Simulation summary

WGe₂ (tungsten digermanide) (space group No. 70); GGA-PBEsol; mass density 12.15 g cm⁻³; average nearest-neighbour interatomic distance 2.664 Å; unit cell dimension a 4.769 Å; b-axis length 8.254 Å; lattice parameter c 9.139 Å; average W-site bond length (10 nearest neighbors) 2.720 Å; vs observed: WGe2 (MoSi2 type, I4/mmm): density = 12.1 g/cm³ (X-ray density, Ge-rich limit of homogeneity range, X-ray powder diffraction)
Ga₂AlN₂Sb (space group No. 44); r²SCAN; mass density 4.891 g cm⁻³; average nearest-neighbour interatomic distance 2.053 Å; unit cell dimension a 3.097 Å; b-axis length 3.213 Å; lattice parameter c 21.58 Å; average Sb-site bond length (4 nearest neighbors) 2.935 Å
TaCo₃Si₅ (space group No. 44); r²SCAN; mass density 6.838 g cm⁻³; average nearest-neighbour interatomic distance 2.321 Å; unit cell dimension a 3.804 Å; b-axis length 11.60 Å; lattice parameter c 5.484 Å; average Co-site bond length (8 nearest neighbors) 2.358 Å
Co₃Ni₅Si₄ (space group No. 156); r²SCAN; mass density 7.569 g cm⁻³; average nearest-neighbour interatomic distance 2.309 Å; unit cell dimension a 3.876 Å; lattice parameter c 9.823 Å; average Si-site bond length (11 nearest neighbors) 2.450 Å
Pb2BiTaO6 (space group Pmm2); r²SCAN; mass density 8.843 g cm⁻³; average nearest-neighbour interatomic distance 2.087 Å; unit cell dimension a 3.921 Å; b-axis length 7.962 Å; lattice parameter c 5.415 Å; average Bi-site bond length (6 nearest neighbors) 2.430 Å
Ga₂SeS (space group No. 160), R3m ordered phase, 50% dissimilar pairs; HSE06+D3; mass density 4.382 g cm⁻³; average nearest-neighbour interatomic distance 2.374 Å; unit cell dimension a 7.363 Å; lattice parameter c 24.26 Å
Ag₂InGaSe₄ (space group No. 164); r²SCAN; mass density 5.761 g cm⁻³; average nearest-neighbour interatomic distance 2.516 Å; unit cell dimension a 3.911 Å; lattice parameter c 15.58 Å; average Se-site bond length (4 nearest neighbors) 2.622 Å
NdVO₃ (space group No. 221); GGA-PBEsol; mass density 7.334 g cm⁻³; average nearest-neighbour interatomic distance 2.060 Å; unit cell dimension a 3.804 Å; average Nd-site bond length (12 nearest neighbors) 2.690 Å; vs observed: a = 3.89 Å (diffraction); NdVO3 (perovskite, Pnma): density = 6.868 g/cm³ (from unit-cell volume)
SnHg₂STe₂ (space group No. 156); GGA-PBEsol; mass density 7.064 g cm⁻³; average nearest-neighbour interatomic distance 2.744 Å; unit cell dimension a 4.700 Å; lattice parameter c 9.919 Å; average Sn-site bond length (4 nearest neighbors) 2.779 Å
La2Au6Si (space group P-3m1); r²SCAN; mass density 12.86 g cm⁻³; average nearest-neighbour interatomic distance 2.710 Å; unit cell dimension a 6.336 Å; lattice parameter c 5.528 Å; average Si-site bond length (6 nearest neighbors) 2.581 Å
Cu3BiSe4 (space group C2/m); GGA-PBEsol; mass density 7.519 g cm⁻³; average nearest-neighbour interatomic distance 2.496 Å; unit cell dimension a 10.33 Å; b-axis length 7.604 Å; lattice parameter c 4.030 Å; angle β between the conventional lattice vectors a and c 93.54 degrees
AgPd₄Sn (space group No. 216); GGA-PBEsol; mass density 10.78 g cm⁻³; average nearest-neighbour interatomic distance 2.758 Å; unit cell dimension a 7.380 Å; average Pd-site bond length (6 nearest neighbors) 2.609 Å